## monoclinic Ag3SbTe4 (C2/m)
r2SCAN+rVV10 results
V/N: 26.2 A^3/atom

## Nb2.5V2.5Se4 (I4/m), substitutionally disordered alloy
r2SCAN meta-GGA results
V/N: 18.5 A^3/atom

## LuV0.25Co0.75O3 (Pnma), substitutionally disordered alloy
r2SCAN+U results
V/N: 10.3 A^3/atom

## monoclinic BiTeI (P2_1/m)
r2SCAN+rVV10 results
V/N: 38.9 A^3/atom

## Pb0.756Sn0.244Se (Fm-3m), substitutionally disordered alloy
r2SCAN+rVV10 results
V/N: 28.5 A^3/atom

## orthorhombic intermetallic Ca2Cu (Pnma)
r2SCAN+rVV10 results
V/N: 30.1 A^3/atom

## Ta0.75W0.25Se2 (P63/mmc), random alloy
r2SCAN+rVV10 results
V/N: 21.9 A^3/atom

## monoclinic bismuth molybdenum oxide (Bi10Mo3O24) (C2)
r2SCAN meta-GGA results
V/N: 15.8 A^3/atom

## Cu2ZnSn0.375Ge0.625S4 (Pmn2_1), substitutionally disordered alloy
r2SCAN meta-GGA results
V/N: 19.0 A^3/atom

## Al0.633Rh0.367P (F-43m), random alloy
r2SCAN meta-GGA results
V/N: 19.4 A^3/atom

## ZnSn(Sb0.896As0.104)2 (I-42d), substitutionally disordered alloy
r2SCAN+rVV10 results
V/N: 30.4 A^3/atom

## monoclinic copper palladium fluoride (CuPdF5) (C2/c)
r2SCAN+rVV10 results
V/N: 12.3 A^3/atom

## trigonal europium manganese oxide (EuMn2O8) (P-3m1)
r2SCAN+rVV10 results
V/N: 14.1 A^3/atom

## tetragonal titanium tin oxide (TiSn2O4) (P4_2/mbc)
r2SCAN meta-GGA results
V/N: 15.4 A^3/atom

## orthorhombic BaSbF5 (Pbcm)
r2SCAN meta-GGA results
V/N: 17.6 A^3/atom
expt.: volume = 17.44 Å³/atom (diffraction)

## Bi2GeO5 (Cmc21)
r2SCAN meta-GGA results
V/N: 14.7 A^3/atom
expt.: volume = 14.46 Å³/atom (diffraction)

## orthorhombic Bi2Se2S (Pnma)
r2SCAN+rVV10 results
V/N: 27.0 A^3/atom

## monoclinic manganese vanadium chloride (MnV2Cl6) (C2/m)
r2SCAN+U+rVV10 results
V/N: 22.0 A^3/atom

## Mg0.938Cr0.062O (Fm-3m), random alloy
r2SCAN meta-GGA results
V/N: 9.4 A^3/atom

## Pd2Sb (Cmc21)
r2SCAN meta-GGA results
V/N: 17.6 A^3/atom

## ScS0.233As0.767 (Fm-3m), random alloy
r2SCAN meta-GGA results
V/N: 19.9 A^3/atom

## Cd0.625Rh0.375Se (P6_3mc), substitutionally disordered alloy
r2SCAN+rVV10 results
remark: The cell didn't keep the structure that is given, since its atoms moved up to 0.9 Å from their sites, so its values are those of a distorted form
V/N: 24.3 A^3/atom

## Hg2PBr (Pmma)
r2SCAN+rVV10 results
V/N: 28.5 A^3/atom

## tetragonal ordered Ta0.25Nb0.75Ru (P4/mmm)
r2SCAN meta-GGA results
V/N: 15.8 A^3/atom